Simulation summary

When the (110) surface of Ta2AuAl [P4mm] (10.1 Å film) is calculated with HSEsol, the work function is 4.6 eV. When a sheet of TiTe2 [R-3m] (1 layer) is calculated with r2SCAN+D3(BJ), the work function is 4.9 eV. Experimentally, TiTe2 (1T-CdI2 type, P-3m1) has a work function of 5.5 eV ((001) face, very-low-energy electron diffraction). We ran PBEsol on the (110) surface of Ti4Ag3 [I4/mmm] (slab thickness = 8.1 Å) and found that its work function is 4.0 eV. We ran LDA on the (10-11) surface of Ba2N [R-3m] (slab thickness = 6.7 Å) and found that its work function is 2.3 eV. We ran PBEsol on the (001) surface of SrIrIn2 [Cmcm] (slab thickness = 4.0 Å) and found that its work function is 3.6 eV. When the (110) surface of VCo3Ga2 [P4/mmm] (slab thickness = 11.4 Å) is calculated with PBEsol, the work function is 4.8 eV. When a (11-20) thin film of NbRuCo (about 8 Å thick, with copper in place of the outermost cobalt) is calculated with r²SCAN, the work function is 4.9 eV. When the (100) surface of BaPt4Si4 [I4/m] (16.9 Å film) is calculated with PBEsol, the work function is 4.3 eV. We ran PBEsol on the (11-20) surface of LaRhCuZn [R3m] (slab thickness = 8.5 Å) and found that its work function is 3.6 eV. We ran r2SCAN+SOC on the (100) surface of CaRuGa2 [Pnma] (slab thickness = 7.3 Å) and found that its work function is 4.1 eV. We ran HSE06 on the (100) surface of YNbAsO [P4/nmm] (slab thickness = 3.9 Å) and found that its work function is 4.3 eV. When a (101) thin film of PtIn2 (about 11 Å thick, with gallium in place of the outermost indium) is calculated with HSE12, the work function is 4.4 eV. When the (001) surface of CrPd4 [I4/m] (slab thickness = 5.8 Å) is calculated with r²SCAN (remark: not the ground state), the work function is 4.8 eV. We ran r2SCAN+D4 on the (100) surface of Au2Zn3 [Fdd2] (4.6 Å film) (remark: doubtful) and found that its work function is 4.6 eV. We ran r2SCAN+D3(BJ)-ATM on a two-dimensional structure of NbSn2S6 and found that its work function is 6.1 eV. When a (100) thin film of MnAl3 (about 9 Å thick, with gallium in place of the outermost aluminum) is calculated with HISS (remark: doubtful), the work function is 4.0 eV.